With DFT (PBEsol), we obtain for β-CSi a calculated band gap of 1.26 eV. Experiment gives CSi (F-43m) a band gap of 2.2 eV (β (cubic, diamond-type)). Calculations on TaWCo6 (space group P-6m2) (+2% biaxial strain in the (10-10) plane) with DFT (PBE) yield a calculated band gap of 0.00 eV. Calculations on F<sub>4</sub>GaNa (space group Cmcm) with HSE06@PBE yield a calculated band gap of 7.97 eV. Calculations on O<sub>9</sub>Sr<sub>3</sub>TiZr<sub>2</sub> (space group Cmmm) (+1.5% shear strain between [010] and [100]) with PBE0+D3(BJ)-ATM yield a calculated band gap of 4.88 eV. Calculations on GeLi<sub>2</sub>O<sub>3</sub> (space group Cmc2<sub>1</sub>) (-0.5% biaxial strain in the (010) plane) with DFT (PBE) yield a calculated band gap of 3.62 eV. Experimentally, unstrained GeLi2O3 (Cmc21) has an optical gap of 6.0 eV. Calculations on CsRbAu2O4 (space group Amm2) with HSE06@PBE yield a calculated band gap of 3.30 eV. Calculations on Al<sub>2</sub>O<sub>3</sub> (space group R-3) with DFT (PBEsol) yield a calculated band gap of 5.81 eV. Measurements on Al2O3 (α, R-3c) find a band gap of 8.8 eV (300 K). Calculations on ordered Na<sub>0.5</sub>Li<sub>0.5</sub>Cl (space group P4/mmm) (-3% biaxial strain in the (001) plane) with r2SCAN meta-GGA yield a calculated band gap of 6.35 eV. Calculations on Al<sub>2</sub>As<sub>3</sub>Ga<sub>4</sub>P<sub>3</sub> (space group P1) (-2% uniaxial strain along [010]) with HSEsol yield a calculated band gap of 1.76 eV. Calculations on O1-CoO2 (space group P-3m1) with vdW-DF-cx yield a calculated band gap of 0.00 eV. With DFT (PBE), we obtain for Ga4N3P (space group P3m1) (-3% biaxial strain in the (10-10) plane) a calculated band gap of 0.00 eV. Calculations on ordered Sn<sub>0.2</sub>Ge<sub>0.8</sub>Te (space group Cm) (+1.2% uniaxial strain along [100]) with GLLB-SC yield a calculated band gap of 0.61 eV. Calculations on ordered Cs<sub>0.75</sub>Rb<sub>0.25</sub>Cl (space group I4/mmm) with HSE06@PBE yield a calculated band gap of 6.20 eV. Calculations on a sheet of NbSnTe4 with r2SCAN meta-GGA yield a calculated band gap of 0.00 eV. Calculations on ordered GaTe<sub>0.5</sub>Se<sub>0.5</sub> (space group P3m1) with HSE06@PBE yield a calculated band gap of 0.62 eV. In experiments on GaTe0.5Se0.5 (alloy, monoclinic, C2/m), the band gap is 1.8 eV (nanostructure, photoluminescence). With DFT-LDA, we obtain for N<sub>3</sub>Sc<sub>2</sub>Y (space group P-3m1) a calculated band gap of 0.00 eV.